First-principles data

Crystal	Space group	System	Functional	Remark	Top optical phonon [cm-1]	expt.
hafnium nitride (HfN)	#225	using the NbN cell parameters	PET-OMat-S (machine-learned potential)	without LO-TO splitting	529	-
lanthanum yttrium oxide (LaYO3)	#156	under biaxial strain of +1% in the (0001) plane	GGA-PBEsol	without LO-TO splitting	492	-
tantalum phosphide (TaP)	#187	under biaxial strain of +2.4% in the (0001) plane	PET-OMat-S (machine-learned potential)	without LO-TO splitting	361	unstrained TaP (I41md): highest zone-centre phonon 411 cm⁻¹ (single crystal, Raman at room temperature)
CdZnTe2	#160	using the HgZnTe2 cell parameters	PET-OMAD-S (machine-learned potential)	without LO-TO splitting	177	-